Calculated properties

SiGe in Pmma / DFT-PBE / theoretical VBM–CBM gap: 0.3 eV; vs measured: Si0.5Ge0.5 (alloy, amorphous): optical gap = 1.45 eV (film, hydrogenated a-Si,Ge:H, about 50 at.% Ge, glow discharge, Tauc plot)
FeGe$_{2}$ in Fmmm, No. 69, under biaxial strain of +2% in the (110) plane / PW91 / total magnetic moment per atom: 0.0 μB per atom
CuNi in P-3m1, No. 164, using the NiPt cell parameters / DFT-PBE / DOS near E$_{F}$ (about ±0.2 eV): 1.286 states/eV per atom / average Fermi velocity: 2.359 10⁵ m/s / near-E$_{F}$ spin polarization: -68.70 % / maximum local spin moment: 0.607 Bohr magnetons
matlockite-type BiOCl, under uniaxial strain of +4.5% in the [110] direction / PBE+D3(BJ) / V/N: 19 A^3/atom; vs measured: unstrained BiOCl (P4/nmm): volume = 18.49 Å³/atom (293 K, diffraction)
ZnCdGeO$_{4}$ in Imma, No. 74, using the CdZnSnO$_{4}$ cell parameters / DFT-PBEsol / theoretical direct band gap: 0.306 eV
Ge-III / PET-MAD-S 1.6 (machine-learned potential) / Voigt–Reuss–Hill shear modulus: 42.20 GPa / Young's modulus (Voigt–Reuss–Hill average): 101.3 GPa / single-crystal elastic constant C11: 142.4 GPa / single-crystal elastic constant C12: 25.96 GPa / single-crystal elastic constant C13: 28.69 GPa / single-crystal elastic constant C33: 75.54 GPa; vs measured: Ge (Fd-3m): shear modulus = 55 GPa (polycrystal, 298 K), Young's modulus = 132 GPa
rock-salt VC / DFT-PBE / single-crystal elastic constant C44: 187.3 GPa / Poisson's ratio (Voigt–Reuss–Hill average): 0.221 / v$_{L}$ (polycrystal): 10.05 km s⁻¹ / transverse acoustic velocity v$_{T}$ in polycrystalline form: 6.017 km s⁻¹ / Θ$_{D}$ (elastic): 953.5 K; vs measured: Poisson's ratio = 0.22 (298 K)
InTlLi$_{2}$ in F-43m, No. 216 / DFT-PBE / E$_{form}$: -0.2 eV/atom
Nb$_{3}$Ta$_{2}$Ti$_{3}$C$_{4}$ in P3m1, No. 156, under biaxial strain of +2.4% in the (0001) plane / PET-OMAD-S (machine-learned potential) / V/N: 14 A^3/atom
CdSeO$_{3}$ in Pnma, No. 62, shear strain of +2.25% between the [010] and [100] directions / DFT-PBEsol / total energy per atom referenced to zero strain: 0.422 meV per atom / shear component of the stress tensor: 0.429 GPa
Sn$_{2}$CuAg$_{5}$ in Pmm2, No. 25 / SevenNet-l3i5 (machine-learned potential) / V/N: 19 A^3/atom
In3AlAs3Sb in Pmm2 / r2SCAN+rVV10 / m$_{e}$*: 0.04 m_0
Ti$_{2}$NbSr$_{3}$O$_{9}$ in P4/mmm, No. 123, under biaxial strain of -3% in the (001) plane / MACE-MPA-0 (machine-learned potential) / V/N: 12 A^3/atom
Te$_{2}$As$_{2}$S in C2/m, No. 12, under biaxial strain of -1.2% in the (100) plane / PBE+D3(BJ) / longest Te–X distance (X = first-shell neighbor): 2.995 Å / strain along the (100) plane normal: 0.742 %
Sn$_{2}$Cu$_{3}$Ni$_{3}$ in Pmm2, No. 25, under biaxial strain of +1.2% in the (001) plane / DFT (LDA) / V/N: 13 A^3/atom
AlGaSe$_{3}$ in R32, No. 155 / MACE-MPA-0+D3(BJ) (machine-learned potential) / Voigt–Reuss–Hill shear modulus: 25.96 GPa / Young's modulus (Voigt–Reuss–Hill average): 69.93 GPa / single-crystal elastic constant C11: 119.3 GPa / single-crystal elastic constant C12: 65.54 GPa / single-crystal elastic constant C13: 47.19 GPa / single-crystal elastic constant C33: 128.1 GPa
In$_{2}$CdGeO$_{6}$ in P-6m2, No. 187, using the CuIn$_{2}$GeO$_{6}$ cell parameters / DFT-PBEsol / theoretical VBM–CBM gap: 0.0 eV
C54-TiSi$_{2}$, +2.25% strain along [010], no Poisson relaxation / DFT-PBEsol / theoretical VBM–CBM gap: 0.0 eV; vs measured: unstrained TiSi2 (face-centred orthorhombic, Fddd): band gap = 0 eV (a metal, no gap)
MoWSe$_{4}$, free-standing 2D crystal / hybrid DFT (HSE06) / ionization energy: 5.6 eV
Sn$_{2}$CaSrO$_{6}$ in P4/mmm, No. 123 / SevenNet-0 (machine-learned potential) / V/N: 14 A^3/atom
NbGaRb$_{4}$F$_{12}$ in P-3m1, No. 164 / DFT-PBEsol / Voigt–Reuss–Hill shear modulus: 5.12 GPa / Young's modulus (Voigt–Reuss–Hill average): 13.67 GPa / single-crystal elastic constant C11: 39.66 GPa / single-crystal elastic constant C12: 13.67 GPa / single-crystal elastic constant C13: 6.84 GPa
CrHg$_{2}$Ge$_{2}$ in Imm2, No. 44 / BLYP / E$_{form}$: 0.1 eV/atom
GeSiO$_{4}$ in I-4, No. 82 / DFT-PBE / unit-cell parameter a: 5.037 Å / length of lattice vector c: 7.519 Å / ρ$_{calc}$: 2.868 g/cm³ / mean nearest-neighbor separation: 1.668 Å / smallest first-neighbour distance of germanium: 1.771 Å / longest Ge–X distance (X = first-shell neighbor): 1.771 Å
W$_{3}$NbSe$_{8}$ in Imm2, No. 44, biaxially strained by +2% in the (010) plane, cell otherwise fixed / PBE+D3(BJ) / mean nearest-neighbor separation: 2.555 Å / smallest first-neighbour distance of selenium: 2.542 Å / longest Se–X distance (X = first-shell neighbor): 2.601 Å
Zr$_{2}$TiO$_{6}$ in Immm, No. 71 / rigid-ion Morse (force field) / V/N: 11 A^3/atom
W2MoReS8 in P-6m2 / DFT (r2SCAN) / DOS near E$_{F}$ (about ±0.4 eV): 0.205 states/eV per atom / near-E$_{F}$ spin polarization: 45.67 % / maximum local spin moment: 0.726 Bohr magnetons
TiSSe, free-standing 2D crystal / DFT-PBE / DOS near E$_{F}$ (about ±0.2 eV): 0.231 states/eV per atom
h-GaTe / rev-vdW-DF2 / ΔE relative to P-6m2: 0.79 meV per atom / DOS near E$_{F}$ (about ±0.2 eV): 0.020 states/eV per atom
B$_{2}$NP in P-6m2, No. 187, P = 4.5 GPa / vdW-DF / theoretical direct band gap: 0.601 eV
ZrHf$_{3}$N$_{4}$ in Cmmm, No. 65, P = 6 GPa / LAK / DOS near E$_{F}$ (about ±0.2 eV): 0.303 states/eV per atom
ZrBaSe$_{3}$ in Pnma, No. 62 / DFT-PBEsol / Θ$_{D}$ (elastic): 241.7 K
VTiWNbO$_{8}$ in Cm, No. 8 / MACE-MPA-0 (machine-learned potential) / Voigt–Reuss–Hill shear modulus: 39.85 GPa / Young's modulus (Voigt–Reuss–Hill average): 109.1 GPa